{"formula": "Sr2PtZn3", "sg": "Cm", "xc": "DFT (r2SCAN)", "volume [Å³/atom]": 23.6}
{"formula": "Hg2GeSiAs4", "sg": "I-4", "xc": "r2SCAN+rVV10", "volume [Å³/atom]": 24.4}
{"formula": "SrPt4As6", "sg": "C2/c", "xc": "r2SCAN+rVV10", "volume [Å³/atom]": 19.6}
{"formula": "Pd4Cu3Ge", "sg": "I4/mmm", "xc": "DFT (r2SCAN)", "volume [Å³/atom]": 13.5}
{"formula": "SrSnTeO6", "sg": "P312", "xc": "DFT (r2SCAN)", "volume [Å³/atom]": 14.6}
{"formula": "Sc4As3S", "sg": "R-3m", "xc": "DFT (r2SCAN)", "volume [Å³/atom]": 19.8}
{"formula": "Sc3ZnGa2", "sg": "Cmcm", "xc": "DFT (r2SCAN)", "volume [Å³/atom]": 19.4}
{"formula": "Sc3CuGa2", "sg": "P-3m1", "xc": "r2SCAN+rVV10", "volume [Å³/atom]": 18.0}
{"formula": "Cu2ZnSnTe2Se2", "sg": "C2", "xc": "r2SCAN+rVV10", "volume [Å³/atom]": 25.4}
{"formula": "AgAlO2", "sg": "P6_3/mmc", "experiment": "volume = 11.09 Å³/atom (diffraction)", "xc": "r2SCAN+rVV10", "volume [Å³/atom]": 10.9}
{"formula": "Zr3SnN", "sg": "Pm-3m", "xc": "DFT (r2SCAN)", "volume [Å³/atom]": 18.4}
{"formula": "Au5ZnGa", "sg": "Cm", "xc": "DFT (r2SCAN)", "volume [Å³/atom]": 16.8}